{"formula": "magnesium fluoride (MgF2)", "sg": "P2/m, No. 10", "measured": "MgF2 (P42/mnm): band gap 12.0 eV", "xc": "HSE", "theoretical band gap [eV]": 9.20}
{"formula": "Nd10SiO4(AsO4)9", "sg": "I-4", "xc": "r²SCAN", "remark": "4f levels left out", "theoretical band gap [eV]": 0.00}
{"formula": "SiC", "sg": "Iba2, No. 45", "measured": "SiC (6H, P63mc): band gap 3.0 eV (300 K)", "xc": "HSE", "theoretical band gap [eV]": 3.30}
{"formula": "PdRhTe2", "sg": "P-3m1", "xc": "r2SCAN+rVV10", "theoretical band gap [eV]": 0.00}
{"formula": "mercury cadmium palladium oxide (Hg8Cd7PdO16)", "sg": "P-1, No. 2", "xc": "HSE", "theoretical band gap [eV]": 1.36}
{"formula": "sodium strontium indium oxide (NaSrInO3)", "sg": "C2/m, No. 12", "xc": "HSE", "theoretical band gap [eV]": 3.93}
{"formula": "intermetallic Mo26Au", "sg": "Im-3m, No. 229", "xc": "r²SCAN", "theoretical band gap [eV]": 0.00}
{"formula": "strontium hafnium oxide (SrHfO3)", "sg": "Pnma, No. 62", "measured": "SrHfO3 (Pnma): band gap 6.1 eV (film, spectroscopic ellipsometry)", "xc": "r2SCAN0", "theoretical band gap [eV]": 7.03}